Simulation summary

crystal	space group	system	theory	result	experiment
ZrSnSe2S2	P3m1, trigonal	4/4 SL	PBE+D3(BJ)	D_calc 5.050 g/cc; average nearest-neighbor distance 2.626 Å; a 3.715 Å; cell parameter along the c axis 23.76 Å; mean interatomic distance between sulfur and its 3 nearest neighbouring atoms 2.584 Å; mean interatomic distance between selenium and its 3 nearest neighbouring atoms 2.684 Å	-
magnesium zinc cadmium arsenide Mg4ZnCdAs4	P-4m2, tetragonal	1/1 SL	DFT (PBE)	D_calc 4.519 g/cc; average nearest-neighbor distance 2.664 Å; a 3.933 Å; cell parameter along the c axis 13.65 Å; mean interatomic distance between cadmium and its 4 nearest neighbouring atoms 2.748 Å; mean interatomic distance between zinc and its 4 nearest neighbouring atoms 2.551 Å	-
strontium palladium germanide SrPd2Ge2	I4/mmm, tetragonal	-	r2SCAN meta-GGA	D_calc 7.430 g/cc; average nearest-neighbor distance 2.696 Å; a 4.399 Å; cell parameter along the c axis 10.30 Å; mean interatomic distance between strontium and its 16 nearest neighbouring atoms 3.386 Å	a = 4.409, c = 10.127 Å (X-ray diffraction)
cesium rubidium oxide CsRbO2	Pmmm, orthorhombic	2/2 SL	DFT (PBEsol)	D_calc 4.422 g/cc; average nearest-neighbor distance 2.177 Å; a 4.229 Å; unit-cell parameter b 6.159 Å; cell parameter along the c axis 14.44 Å; mean interatomic distance between rubidium and its 6 nearest neighbouring atoms 2.842 Å	-
Fe-Mn-Pt-Pd compound Fe4MnPtPd2	Pmmm, orthorhombic	2/2 SL	DFT (PBEsol)	D_calc 11.15 g/cc; average nearest-neighbor distance 2.562 Å; a 2.656 Å; unit-cell parameter b 3.619 Å; cell parameter along the c axis 21.25 Å; mean interatomic distance between platinum and its 12 nearest neighbouring atoms 2.647 Å	-
potassium silver tantalum oxide KAgTa2O6	P4/mmm, tetragonal	1/1 SL	DFT (PBE)	D_calc 7.800 g/cc; average nearest-neighbor distance 2.167 Å; a 4.009 Å; cell parameter along the c axis 8.014 Å; mean interatomic distance between potassium and its 12 nearest neighbouring atoms 2.835 Å; mean interatomic distance between silver and its 12 nearest neighbouring atoms 2.833 Å	-
InGaAl2N4	P3m1	1 + 1 superlattice	DFT (PBEsol)	D_calc 5.144 g/cc; average nearest-neighbor distance 1.929 Å; a 3.223 Å; cell parameter along the c axis 10.57 Å; mean interatomic distance between gallium and its 4 nearest neighbouring atoms 1.964 Å; mean interatomic distance between indium and its 4 nearest neighbouring atoms 2.100 Å	-
indium aluminum gallium nitride In2AlGaN4	I-4, tetragonal	1/1 SL	DFT (PBE)	D_calc 5.922 g/cc; average nearest-neighbor distance 1.988 Å; a 4.783 Å; cell parameter along the c axis 9.374 Å; mean interatomic distance between aluminum and its 4 nearest neighbouring atoms 1.912 Å; mean interatomic distance between gallium and its 4 nearest neighbouring atoms 1.981 Å	-
aluminum gallium antimonide AlGaSb2	C222, orthorhombic	-	r2SCAN meta-GGA	D_calc 6.012 g/cc; average nearest-neighbor distance 2.813 Å; a 3.187 Å; unit-cell parameter b 7.671 Å; cell parameter along the c axis 7.687 Å; mean interatomic distance between aluminum and its 6 nearest neighbouring atoms 2.926 Å	-
YInAlN3	P3m1	-	DFT (PBEsol)	D_calc 6.431 g/cc; average nearest-neighbor distance 2.235 Å; a 3.232 Å; cell parameter along the c axis 7.784 Å; mean interatomic distance between yttrium and its 6 nearest neighbouring atoms 2.339 Å	-
NiWNb2Mo4	P4/nmm	2 + 2 superlattice	DFT (PBE)	D_calc 10.64 g/cc; average nearest-neighbor distance 2.716 Å; a 4.490 Å; cell parameter along the c axis 12.57 Å; mean interatomic distance between nickel and its 8 nearest neighbouring atoms 2.729 Å; mean interatomic distance between tungsten and its 8 nearest neighbouring atoms 2.753 Å	-
SnGeSTe	P4mm, tetragonal	-	DFT (PBEsol)	D_calc 5.594 g/cc; average nearest-neighbor distance 2.673 Å; a 4.112 Å; cell parameter along the c axis 6.162 Å; mean shortest distance from S to any other atom 2.418 Å	-